Calculated properties

## FeSi-type rhodium silicide
DFT-LDA results
Voigt–Reuss–Hill shear modulus: 97.66 GPa
Young's modulus E in the Hill approximation: 260.3 GPa
elastic tensor component C11: 377.7 GPa
elastic tensor component C12: 199.7 GPa
elastic tensor component C44: 103.9 GPa
Voigt-Reuss-Hill Poisson ratio ν_VRH: 0.333

## PtSeTe [#164], ordering with P-3m1 symmetry, 25% of pairs unlike
r²SCAN+D3(BJ) results
calculated bandgap energy: 0.00 eV

## InGa5N6 [#8]
rSCAN results
calculated Eg^dir: 1.649 eV

## ZrNbB4 [#191], cell parameters taken from TiNbB4
DFT-LDA results
calculated bandgap energy: 0.00 eV

## CuCo3PtNi3 [P-4m2]
TPSS results
total magnetic moment per atom: 0.91 μB per atom

## Cr4SeTe3 [P4mm]
rev-vdW-DF2 results
remark: not the ground state
DOS within ~0.2 eV of EF: 0.802 states/eV per atom
spin polarization near the Fermi level: 46.40 %
maximum atom-resolved spin moment: 0.381 μ_B

## HfGa2 [P6/mmm]
DFT (PBE) results
volume per atom: 17.5 Å³/atom
lab value: HfGa2 (I41/amd): volume 17.36 Å³/atom (diffraction)

## Ru5Rh [#25], under biaxial strain of +1% in the (001) plane
DFT (PBE) results
calculated bandgap energy: 0.00 eV

## Ca3GeS [#221]
DFT (PBEsol) results
formation energy from the elements: -0.98 eV per atom

## TiNbCN [#160]
DFT (r2SCAN) results
DOS within ~0.2 eV of EF: 0.340 states/eV per atom
mean Fermi speed: 6.410 10⁵ m/s

## ZrMoN2 [P4/mmm]
MS2 results
volume per atom: 11.0 Å³/atom

## TiCoPtCu [#47]
DFT (PBE) results
calculated bandgap energy: 0.00 eV

## CuAu-ordered GaAs0.5Sb0.5 [#115]
DFT (r2SCAN) results
formation energy from the elements: -0.31 eV per atom

## SnTe (tin(II) telluride) [#62]
DFT-LDA results
DOS within ~0.2 eV of EF: 0.025 states/eV per atom

## ordered Mg0.5Cd0.5Al0.5Ga1.5S4 [#160]
MACE-MPA-0 (machine-learned potential) results
Voigt–Reuss–Hill shear modulus: 27.96 GPa
Young's modulus E in the Hill approximation: 75.05 GPa
elastic tensor component C11: 132.4 GPa
elastic tensor component C12: 60.70 GPa
elastic tensor component C13: 46.52 GPa
elastic tensor component C33: 141.0 GPa

## SnPtS4 [P2/m], +2% biaxial strain in the (001) plane
PET-OMAD-S+D3(BJ) (machine-learned potential) results
volume per atom: 19.0 Å³/atom

## ZrSiC2 [#156]
DFT (PBE) results
incompressibility: 160 GPa

## ScBN2 [#156]
PBE0 results
calculated bandgap energy: 3.97 eV

## TaMo [Pm-3m], +1.8% shear strain between [001] and [110]
DFT (PBE) results
DOS within ~0.2 eV of EF: 0.624 states/eV per atom
mean Fermi speed: 7.575 10⁵ m/s
energy relative to the unstrained structure: 0.701 meV per atom
τ: 0.958 GPa

## BaCaYBiO6 [#216]
DFT (PBE) results
effective mass of electrons: 0.39 m₀

## SnSi4C3Ge2 [#156]
DFT (PBE) results
DOS within ~0.2 eV of EF: 0.143 states/eV per atom

## RbKH4N2 [Pm], -1.5% uniaxial strain along [100]
PET-OMAD-S (machine-learned potential) results
volume per atom: 13.8 Å³/atom

## NiAuCu2Sn4 [#156]
DFT (PBE) results
volume per atom: 19.8 Å³/atom

## GeSi2O6 [#5], under biaxial strain of +1.2% in the (001) plane
rigid-ion Morse (force field) results
energy relative to the unstrained structure: 0.908 meV per atom
average in-plane stress (tensile positive): 0.890 GPa

## ordered PbZr0.5Ti0.5O3 [#25], under uniaxial strain of -1.5% in the [010] direction
PBEsol0 results
calculated Eg^dir: 4.293 eV

## InBN2 [P3m1]
DFT (PBEsol) results
remark: doubtful
low-frequency dielectric constant: 24.3

## HfZr5Au2Ag [#42], under biaxial strain of +4.5% in the (001) plane
DFT (PBEsol) results
volume per atom: 20.8 Å³/atom

## Y2PTe2O [#164]
DFT (r2SCAN) results
DOS within ~0.2 eV of EF: 0.517 states/eV per atom

## Mn3Pt [#221]
DFT (PBEsol) results
remark: not the ground state; doubtful
volume per atom: 11.7 Å³/atom
lab value: volume 14.08 Å³/atom (diffraction)

## Sn3Ge2C [#156], under biaxial strain of -3.6% in the (0001) plane
rev-vdW-DF2 results
out-of-plane strain normal to (0001): 1.247 %

## InGaNAs [#160]
DFT (PBEsol) results
minimum optical phonon frequency ω_min at the Γ point (imaginary modes negative): 70.77 cm⁻¹

## Mn9InGa2 [#189], +2% biaxial strain in (0001), no Poisson relaxation
DFT (PBEsol) results
remark: doubtful
total magnetic moment per atom: 0.36 μB per atom